DFT results

compound & symmetry & case & functional & remark & computed lowest direct bandgap [eV] & experimental value \\
\hline
2H-GaCuO2 & P63/mmc & (10-10) surface, 5.2 Å film & HSE06+D3(BJ) & - & 2.832 & bulk GaCuO2 (Pna21): band gap 1.47 eV (powder, diffuse reflectance absorption edge) \\
rock-salt CsCl & Fm-3m & (001) surface, 13.8 Å film & DFT (PBE) & - & 4.762 & bulk CsCl (CsCl type, Pm-3m): band gap 8.3 eV (mostly low-temperature values) \\
rhombohedral GeBiSbTe4 & R3m & freestanding sheet, 1L & DFT (PBEsol) & - & 1.001 & bulk GeBiSbTe4 (trigonal, R-3m): band gap 0.2 eV \\
ordered Sn$_{0.5}$Si$_{0.5}$O$_{2}$ (010) surface & Cmmm & film thickness 9.7 Å & DFT (PBEsol) & - & 1.374 & - \\
Mg$_{2}$Cd$_{2}$HgTeSe$_{4}$ (100) surface & C2 & film thickness 19.4 Å & HSE06@PBE & doubtful: the cells may differ in a second way, such as a distortion that only some of them made, so their differences needn't come from the stated change & 1.777 & - \\
wurtzite Si$_{0.5}$Ge$_{0.5}$ (11$\bar{2}$0) surface & - & 5.9 Å thick hydrogen-passivated film & HSE06@PBE & - & 3.235 & - \\
ordered Zr$_{0.5}$Ti$_{0.5}$O$_{2}$ & P2/c & - & rSCAN & - & 3.308 & Zr0.5Ti0.5O2 (alloy, Pbcn): band gap 3.65 eV (diffuse reflectance at room temperature) \\
wurtzite GaAs & P63mc & (11-20) surface, 12.0 Å film & HSE06@PBE & - & 1.801 & bulk GaAs (zincblende, F-43m): band gap 1.42 eV (300 K, spectroscopic ellipsometry) \\
Ga$_{2}$AlPAs$_{2}$ & Imm2 & - & DFT-LDA & - & 1.173 & - \\
Na3Ag2Cl5 & Immm & (010) surface, 11.0 Å film & PBE0+D3(BJ) & - & 4.355 & - \\
ordered Sc$_{0.5}$Al$_{0.5}$N (11$\bar{2}$0) surface & P3m1 & film thickness 10.0 Å & HSE06 hybrid DFT & - & 3.200 & - \\
HgSiN$_{2}$ (11$\bar{2}$0) surface & P3m1 & film thickness 4.7 Å & DFT (PBE) & doubtful: the cells may differ in a second way, such as a distortion that only some of them made, so their differences needn't come from the stated change & 0.574 & - \\
Hf$_{2}$ZrS$_{6}$ & R$\bar{3}$ & - & DFT (PBE) & - & 1.465 & - \\
3C-SiC & F-43m & (110) surface, 20.1 Å film, hydrogen-capped & HSE06@PBE & - & 2.535 & bulk SiC (cubic, F-43m): smallest direct gap 6.0 eV (300 K) \\
Al$_{6}$As$_{3}$SbP$_{2}$ & Cm & - & MS2 & - & 1.558 & - \\
yttrium niobate (001) surface & P2$_{1}$ & film thickness 10.6 Å & DFT (PBE) & - & 2.873 & bulk YNbO4 (monoclinic fergusonite, C2/c): band gap 4.55 eV (powder, UV-vis diffuse reflectance) \\
SnSiGe2 & I-42d & (110) surface, 6.3 Å film, hydrogen-capped & HSE06@PBE & - & 2.018 & - \\
InGa2Al2P5 & Imm2 & - & PBE+D3 & - & 1.444 & - \\
InAlS$_{3}$ & Cm & freestanding sheet, 1 layer thick & HSE06@PBE & - & 2.932 & - \\
cadmium sulphide & - & (11$\bar{2}$0) surface slab, roughly 8 Å in thickness, outermost S sites occupied by Te & BLYP & - & 1.829 & - \\
tetradymite-type Bi$_{2}$Se$_{2}$Te & - & freestanding sheet, 1 layer thick & PBE+D3(BJ) & - & 1.329 & bulk Bi2Se2Te (alloy, R-3m): band gap 0.25 eV (ARPES at 10-80 K) \\
antifluorite potassium sulphide (111) surface & - & film thickness 8.6 Å & DFT-LDA & - & 2.559 & - \\
In2TeSe & R3m & sheet, 2 layers & PBE+D4 & - & 0.886 & - \\
wurtzite indium(III) nitride (11$\bar{2}$0) surface & - & film thickness 7.1 Å & DFT (PBE) & - & 0.689 & bulk InN (P63mc): band gap 0.7 eV (approximate) \\